DFT results

With hybrid DFT (HSE06), we obtain for R-phase BFO a calculated smallest direct gap of 3.502 eV and a maximum spin magnetic moment on a single atom of 3.911 μ_B. As measured, it has an ordered moment of 3.8 μB (for Fe, approximate).
With r²SCAN+D3(BJ), we obtain for an atomically thin sheet of germanium phosphide (GeP) (+1.5% equibiaxial in-plane strain) an electron affinity χ of 3.97 eV.
With DFT-PBE, we obtain for lead hafnate (PbHfO3) [Cm, monoclinic] a V/N of 14.7 Å^3/atom. In experiments on PbHfO3 (Pbam), the volume is 14.10 Å³/atom (100 K, diffraction).
With DFT (LDA), we obtain for magnesium sulphide (MgS) [F-43m, cubic] a directionally averaged hole effective mass (harmonic mean) of 0.647 m_e.
Calculations on ZrMoN2 [P-3m1, trigonal] with PET-OMAD-S (machine-learned potential) yield a bulk modulus of 282 GPa.
With DFT (r2SCAN), we obtain for Sr3IrCrO6 [R-3c, rhombohedral] a maximum spin magnetic moment on a single atom of 2.910 μ_B.
Calculations on an atomically thin sheet of CuBrCl with DFT (r2SCAN) yield an electron affinity χ of 6.13 eV.
With DFT-PBEsol, we obtain for Na2AuAlCl6 [P4/mmm, tetragonal] (same cell size and shape as Na2TlAlCl6) a density of electronic states g(E) within roughly 0.2 eV on either side of the Fermi level of 0.077 states/eV per atom.
With GFN1-xTB (tight binding), we obtain for AlB5N6 [R32, rhombohedral] (+1% (0001) biaxial strain) a strain energy of 5.468 meV/atom and a direction-averaged in-plane stress σip (positive for tension) of 8.398 GPa.
With DFT-PBEsol, we obtain for Pb6S3Se2Te [P2/m, monoclinic] a V/N of 28.0 Å^3/atom.
With DFT (LDA), we obtain for WReS4 [P-6m2, hexagonal] a V/N of 16.6 Å^3/atom.
Calculations on ordered In0.25Ga0.75As0.5Sb0.5 [Cmm2, orthorhombic] (+2% biaxial strain parallel to (001), zero out-of-plane strain) with PBE+D3 yield a strain energy of 7.927 meV/atom and a direction-averaged in-plane stress σip (positive for tension) of 2.131 GPa.
Calculations on HfMoN2 [P-3m1, trigonal] with WC (remark: doubtful) yield a mean Fermi velocity ⟨vF⟩ of 3.394 10⁵ m/s.
Calculations on PbGeS2 [Pmc21, orthorhombic] with PET-OMat-S (machine-learned potential) (remark: doubtful: it includes the strain energy of another functional's geometry) yield a ΔHf of -0.39 eV per atom.
With DFT-PBEsol, we obtain for an atomically thin sheet of MoSeTe (+1% equibiaxial in-plane strain) (remark: doubtful) an electron affinity χ of 4.26 eV.
With DFT-PBEsol, we obtain for normal spinel magnesium gallate (at p = 3 GPa) a V/N of 10.3 Å^3/atom.